DFT results

Formula & Symmetry & Method & Average volume per atom [Å3/atom] & measured \\
\hline
Gd4Zn3Si5 & Pmm2 & r2SCAN & 19.6 & - \\
K2UTe3O12 & R-3m & r2SCAN & 16.3 & - \\
Ba2LaRh & R3m, rhombohedral & r2SCAN & 44.2 & - \\
K4Zn2SnSi & Amm2 & r2SCAN & 33.1 & - \\
HfTiRuRh & P4mm, tetragonal & r2SCAN & 15.8 & - \\
NaInPo2 & I4/mcm, tetragonal & r2SCAN+rVV10 & 33.0 & - \\
CuCr2(P2O7)2 & P21/c, monoclinic & r2SCAN+U & 12.4 & - \\
Li4FeAsO6 & C2, monoclinic & r2SCAN+U & 8.6 & - \\
Rb2NiMnSe4 & Fddd, orthorhombic & r2SCAN+rVV10 & 28.3 & - \\
TiPd3Au4 & Immm & r2SCAN & 16.2 & - \\
Ca3Au3Zn8 & Immm, orthorhombic & r2SCAN & 18.7 & - \\
C17H11IN6 & Cc & r2SCAN+rVV10 & 12.2 & - \\
K2Mn3Se4 & Ibam, orthorhombic & r2SCAN+rVV10 & 25.8 & - \\
TaZn3 & Pm-3m, cubic & r2SCAN & 14.7 & - \\
Fe2VS4 & P-1, triclinic & r2SCAN & 16.6 & - \\
NaBiSn2S4 & Fmm2 & r2SCAN & 24.7 & - \\
NbCo2Al3 & P4/mmm, tetragonal & r2SCAN & 13.1 & - \\
K2TlAsCl6 & R3, rhombohedral & r2SCAN+rVV10 & 30.4 & - \\
Ba2Cu2Te2S & C2/m & r2SCAN+rVV10 & 27.2 & - \\
Lu3CmS6 & P21/m, monoclinic & r2SCAN & 22.4 & - \\
Er5Sb3 & Pnma, orthorhombic & r2SCAN+rVV10 & 26.6 & volume 26.66 Å³/atom (diffraction) \\
Y3Ni7Cu2 & R-3m, rhombohedral & r2SCAN & 14.3 & - \\
Ti4PdN2 & Cmcm, orthorhombic & r2SCAN & 12.4 & - \\
ScRuIrSi & F-43m, cubic & r2SCAN & 14.2 & - \\
V3Mn4Ga & Pmmm, orthorhombic & r2SCAN & 13.6 & - \\
C10H7O5W & P-1, triclinic & r2SCAN+rVV10 & 10.3 & volume 11.00 Å³/atom (293 K, diffraction) \\
Sr4N2HBr & R-3m, rhombohedral & r2SCAN & 22.1 & - \\
Na3PaI2Cl6 & C2/m, monoclinic & r2SCAN+rVV10 & 31.1 & - \\
Ac2CuNiO6 & Fm-3m, cubic & r2SCAN+U & 11.9 & - \\
Mg5VO6 & C2/m, monoclinic & r2SCAN+U & 9.5 & - \\
TiSn2 & Fddd, orthorhombic & r2SCAN & 22.4 & - \\
Ti6IrGe2 & P-62m, hexagonal & r2SCAN & 16.4 & - \\